DFT results

LiLaTe2 (R-3m)
functional: DFT-PBEsol
directionally averaged hole effective mass (harmonic mean): 0.593 m₀
Hill shear modulus: 17.07 GPa
Hill Young's modulus E_H: 43.84 GPa
single-crystal elastic constant C11: 62.80 GPa
single-crystal elastic constant C12: 21.91 GPa

AgAuCl4 (C2/c)
functional: r2SCAN+D3(BJ)
atomic volume: 24.3 Å³/atom
lab value: volume = 24.88 Å³/atom (diffraction)

NbSi2 (Cmcm)
functional: r2SCAN-L
atomic volume: 15.1 Å³/atom
lab value: NbSi2 (P6222): volume = 14.60 Å³/atom (diffraction)

Pt3Ag2Cu (P-3m1), +2% axial strain along [11-20] at fixed cross-section
functional: DFT-PBEsol
remark: without LO-TO splitting
maximum zone-center phonon frequency (no LO-TO splitting): 236 cm⁻¹

ordered Pb2MgS1.5Se1.5 (C2/m)
functional: DFT-HSE06
formation energy from the elements: -0.83 eV/atom

argutite (GeO2), uniaxial [110] strain of +2%
functional: DFT-r2SCAN
remark: without LO-TO splitting
maximum zone-center phonon frequency (no LO-TO splitting): 837 cm⁻¹
lab value: unstrained GeO2 (rutile-type, P42/mnm): highest zone-centre phonon = 873 cm⁻¹ (300 K, micro-Raman spectroscopy)

Ga5N3Sb2 (R3m)
functional: DFT-r2SCAN
formation energy from the elements: -0.20 eV/atom

ordered Sc0.25Ga0.5Al0.25N (P-4m2)
functional: DFT (LDA)
remark: doubtful: it includes the strain energy of another functional's geometry
formation energy from the elements: -1.43 eV/atom

RuAl7 (Cmmm)
functional: DFT-HSE06
remark: without LO-TO splitting
maximum zone-center phonon frequency (no LO-TO splitting): 372 cm⁻¹

ScCu4Ga (F-43m)
functional: HSE12s
lowest optical phonon frequency at Γ (imaginary shown as negative): 82.29 cm⁻¹

Mn6GaSn2Si3 (Cmmm), at p = 8 GPa
functional: DFT (LDA)
net magnetization: 0.05 μB per atom

PdPt2TeS4Se (P1)
functional: DFT-r2SCAN
N(E) within ~0.2 eV of E_F: 0.192 states/eV per atom

CaYPt2Cd (C2)
functional: DFT-HSE06
atomic volume: 22.0 Å³/atom

Na2Li2ZrO4 (C2/m)
functional: DFT-PBEsol
Hill shear modulus: 43.84 GPa
Hill Young's modulus E_H: 109.1 GPa
Poisson's ratio (Voigt–Reuss–Hill average): 0.245
speed of sound (longitudinal, polycrystalline): 6.264 km/s
isotropic aggregate V_S: 3.642 km/s

WTiS3Te (P3m1)
functional: rVV10
K_0: 51 GPa

RhNi2Sn (P4/mmm)
functional: DFT-r2SCAN
remark: without LO-TO splitting
maximum zone-center phonon frequency (no LO-TO splitting): 250 cm⁻¹